DFT results

Formula	Symmetry	System	Theory	Result	observed
Ni-Ga compound Ni₃Ga	Pm3̄m, #221	-	SevenNet-0 (machine-learned potential)	lowest optical phonon at the zone centre (negative if imaginary) 146.7 cm⁻¹	-
potassium yttrium tin oxide (KYSn₂O₆)	Fm3̄m, #225	-	MACE-MPA-0 (machine-learned potential)	elastic Debye temperature 545.5 K	-
Mg3ZnTe4	P-43m	-	PET-OMat-S (machine-learned potential)	formation energy -0.77 eV/atom	-
WMoSe4	-	sheet	DFT (PBEsol)	mean distance to the nearest neighbour 2.518 Å; height between the outermost atoms 3.337 Å; lattice constant a 3.269 Å; lattice constant b 5.663 Å; mean distance from the Se site to its 3 nearest neighbours 2.519 Å	-
cubic perovskite BaRuO3	Pm-3m	+2.25% shear strain between [110] and [001]	revTPSS	computed band gap 0.00 eV	-
PtSSe	-	2D sheet	PET-MAD-S 1.6 (machine-learned potential)	formation energy -0.43 eV/atom	-
titanium platinum silicide (Ti₃PtSi₄)	Pm, #6	-	DFT (PBEsol)	density 6.468 g/cm³; mean distance to the nearest neighbour 2.463 Å; lattice constant a 4.924 Å; lattice constant b 3.716 Å; lattice constant c 6.330 Å; β of the conventional cell 91.65 °	-
H₂O (water)	P4₂nm, #102	+3.6% uniaxial strain along [001], other dimensions held	r²SCAN+D3(BJ)	mean distance to the nearest neighbour 0.983 Å; shortest distance from H to its first shell of neighbours 0.983 Å; longest distance from H to its first shell of neighbours 0.983 Å	-
InBSb₂	R3m, #160	at 3 GPa	r2SCAN meta-GGA	lattice constant a 4.059 Å; lattice constant c 21.03 Å; density 6.128 g/cm³; mean distance to the nearest neighbour 2.410 Å	-
monoclinic nickel tungstate	-	+1.5% biaxial strain in the (001) plane	PW91	hole mass (harmonic mean over directions) 2.399 m_e; largest spin moment on one atom 1.564 μB	unstrained NiWO4 (P2/c): ordered moment = 2.25 μB (single crystal, for Ni, single-crystal neutron diffraction)
BaSrTi₂O₆ (BST50)	Fm3̄m, #225	-3% biaxial strain in the (111) plane, other dimensions held	DFT (PBEsol)	hole mass (harmonic mean over directions) 1.043 m_e; energy relative to the unstrained cell 34.06 meV/atom; mean in-plane stress, positive in tension -15.49 GPa	-
Ga8As7P	P3m1	-2.4% biaxial strain in the (0001) plane, other dimensions held	GFN1-xTB (tight binding)	energy relative to the unstrained cell 12.52 meV/atom; mean in-plane stress, positive in tension -3.777 GPa	-